Calculated properties

scandium lead niobium oxide (ScPb2NbO6) in #38 by PBEsol -> incompressibility 109 GPa
magnesium tin sulfide (Mg3SnS4) in #123 by PET-OMAD-S (machine-learned potential) -> incompressibility 68 GPa
magnesium zinc selenide (Mg3Zn2Se5) in #12 by MACE-MPA-0 (machine-learned potential) -> incompressibility 65 GPa
lead silicide (PbSi3) in #42 by PET-OMAD-S (machine-learned potential) -> incompressibility 59 GPa
lanthanum calcium tin oxide (La2CaSnO6) in #148 by r²SCAN -> incompressibility 112 GPa
intermetallic LaCu2Ga3 in #191 by PBEsol -> incompressibility 99 GPa
intermetallic IrPt in #166 by PET-OMAD-S (machine-learned potential) -> incompressibility 293 GPa; vs expt.: Ir0.5Pt0.5 (fcc solid solution, Fm-3m): bulk modulus = 321 GPa (300 K, synchrotron XRD in diamond anvil cell)
titanium vanadium niobium oxide (TiVNb2O8) in #71 by SevenNet-0 (machine-learned potential) -> incompressibility 157 GPa
Ca2RhZn3 in R-3m by HSE06 -> incompressibility 66 GPa
intermetallic Ti2WNi in #225 by PBEsol -> incompressibility 190 GPa
C2GaHf4P in #187 by HSE06 -> incompressibility 166 GPa
intermetallic TaNiCu2 in #123 by PBEsol -> incompressibility 201 GPa
intermetallic Ta6Ag3Au in #38 by EAM (force field) (remark: doubtful: it relaxed to a cell whose proportions differ from the given one's by over 8%) -> incompressibility 144 GPa
Al5P3Sb2 in #160 by PET-OMAD-S (machine-learned potential) -> incompressibility 67 GPa
rubidium potassium beryllium phosphide (Rb2K2BeP2) in #166 by PBEsol -> incompressibility 18 GPa
TiNb2Si2 in P4/mbm by PBEsol -> incompressibility 193 GPa